HSE06@PBE gives the (010) surface of Ta2O5 (Pmmn) (19.5 Å film) a calculated band gap of 2.79 eV. In experiments on bulk Ta2O5 (phase not stated), the band gap is 4.1 eV (approximate value).
DFT (r2SCAN) predicts that the point defect V_Al[0] (site 2 of 3) in D023 zirconium trialuminide (40-atom cell, Al-rich) has a formation energy of 2.51 eV.
DFT-PBEsol predicts that the point defect V_Ni[0] in CrB-type nickel monoboride (24-atom cell, B-rich) has a formation energy of 1.34 eV.
DFT-PBEsol predicts that the (001) surface plane of C49 hafnium digermanide (7.5 Å film) has a work function of 4.22 eV.
hybrid DFT (HSE06) gives the (110) surface of rock-salt CaTe (Fm-3m) (11.1 Å film) a calculated band gap of 2.09 eV. In experiments on bulk CaTe (Fm-3m), the optical gap is 4.1 eV.
DFT (r2SCAN) predicts that L21 LuAu2In has a lattice constant a of 6.869 Å. As measured, it has a = 6.822 Å (diffraction).
PET-OMAD-S (machine-learned potential) gives the point defect Sn_Si in Co3NiSi8 (Pm-3m) (1 in 16) a substitution energy of 1.62 eV.
DFT-PBEsol predicts that the (110) surface plane of Ni3In2Bi2 (C2/m) (11.9 Å film) has a work function of 4.04 eV.
DFT (r2SCAN) gives the point defect O_N (next to 2 In and 4 Sc) in ordered Sc0.5In0.5N (P4/mmm) (1 in 16) a substitution energy of -2.45 eV.
PET-OMat-S (machine-learned potential) gives the point defect Bi_Ti (next to 4 C and 2 N) in Ti4C3N (Pm-3m) (1 in 16) a substitution energy of 9.03 eV.
PBE0@PBE predicts that the (11-20) surface plane of ordered In0.5Al0.5N (P3m1) (10.0 Å film) has a calculated smallest direct gap of 2.625 eV. Experiment gives In0.5Al0.5N (alloy, wurtzite, P63mc) an optical gap of 2.56 eV (film, sputtered on sapphire, degenerate n-type 10^20-10^21 cm-3, Burstein-Moss shifted).
DFT-PBEsol predicts that In2Ga2Al2Sb5As (Cm) (close pair) (remark: doubtful) has an interaction energy of the pair (negative for attraction) of -0.220 eV.